Computed values

vanadium carbide in Fm-3m, #225, on the lattice of NbC by r2SCAN meta-GGA → magnetization M 0.32 μB/atom
Bi₂AlFeO₆ in R3, #146 by mBJ (remark: not the ground state) → magnetization M 0.50 μB/atom
V₅Ga₂Sn in Fmmm, #69 by DFT (PBE) → magnetization M 0.00 μB/atom
WMoIr₂Co₄ in Amm2, #38 by r2SCAN meta-GGA → magnetization M 0.42 μB/atom
MoVS₄ in P-3m1, #164 by DFT-LDA → magnetization M 0.03 μB/atom
Mn₆SbCoO₁₂ in P1, #1 by r2SCAN meta-GGA → magnetization M 1.30 μB/atom
gadolinium nitride in Fm-3m, #225 by DFT (PBE) → magnetization M 3.50 μB/atom; vs measured: saturation moment per atom 3.3 μB (0 K)
ZrVN2 in P4/mmm, +1.5% uniaxial strain along [110] by DFT (PBEsol) → magnetization M 0.22 μB/atom
L10 CoPt in P4/mmm, #123, spins alternating (110) planes by r2SCAN meta-GGA → magnetization M 0.00 μB/atom; vs measured: CoPt (P4/mmm): net moment 1.2 μB/atom
CoPtB in Fmmm, #69 by DFT (PBE) → magnetization M 0.37 μB/atom
CrGa₄ in C2/m, #12, +2% biaxial strain in the (001) plane by DFT (PBE) → magnetization M 0.00 μB/atom
HfCoSi in Pnma, #62 by DFT (PBE) → magnetization M 0.00 μB/atom
double perovskite Ca₂WCrO₆ by PBE+U → magnetization M 0.40 μB/atom
AsVO4 in Cmcm by WC → magnetization M 0.33 μB/atom
TiVS4, sheet by DFT-LDA → magnetization M 0.06 μB/atom
Sr₂RuNbO₆ in P4/mmm, #123 by DFT (PBEsol) → magnetization M 0.10 μB/atom